1. monoclinic NaHSO4·H2O (space group Cc, No. 9): DFT (PBE) mass per unit volume 2.01 g cm⁻³, energy relative to the most stable decomposition products 4 meV atom⁻¹, cohesive energy 4.02 eV per atom; vs measured: density 2103 kg/m³ (287 K)
2. UTa4N5 (space group P63/mmc): DFT (r2SCAN) (remark: the magnetic order is undecided) highest magnetic moment on any atom 1.28 μB, magnetization 0.20 T, absolute value of the spin polarization at EF 46 %, FM stabilisation energy against the most favourable competing order 0.3 meV per magnetic atom
3. La2CoAlO6 (space group Fm-3m): r2SCAN+U bulk modulus K 216 GPa
4. monoclinic Rb2Be4SiAs2 (space group P2/m, No. 10): r2SCAN+rVV10 formation energy -0.2 eV per atom
5. SrS (space group Pm-3m): hybrid DFT (HSE06) volume per atom 24 Å3/atom; vs measured: SrS (Fm-3m): volume 27.14 Å³/atom (diffraction)
6. ZnCoGeS4 (space group I-42m), transition: Néel: r2SCAN fit to orders, mean field mean-field Néel temperature T_N from energy mapping 423 K
7. orthorhombic CaPtSb (space group Pnma, No. 62): DFT (r2SCAN) volume per atom 22 Å3/atom
8. tetragonal Ca4Ga3 (space group P4/mmm, No. 123), element: Li: derived from the filling of voids (a learned potential's choice of filling) Li insertion capacity 71 mAh/g
9. monoclinic Sr3OsO6 (space group P21/c, No. 14): DFT (r2SCAN) highest magnetic moment on any atom 0.88 μB, magnetization 0.00 T, FM stabilisation energy against the most favourable competing order -2 meV per magnetic atom; vs measured: Sr3OsO6 (cubic B-site-ordered double perovskite, Fm-3m): saturation moment per atom 0.077 μB (film, 1.9 K, SQUID-VSM magnetometry)
10. monoclinic KCrP2Se7 (space group C2, No. 5), double counting: following, kelvin: 600: PBEsol+DMFT at 600 K proportion of states on the magnetic ions at that gap's poorer edge 26 %
11. Pt5TlAs (space group P4/mmm): DFT (r2SCAN) net magnetization 0.0 μ_B/atom
12. orthorhombic NaZrSiN3 (space group Cmcm, No. 63): DFT (PBE) mass per unit volume 3.61 g cm⁻³, energy relative to the most stable decomposition products 259 meV atom⁻¹, cohesive energy 5.49 eV per atom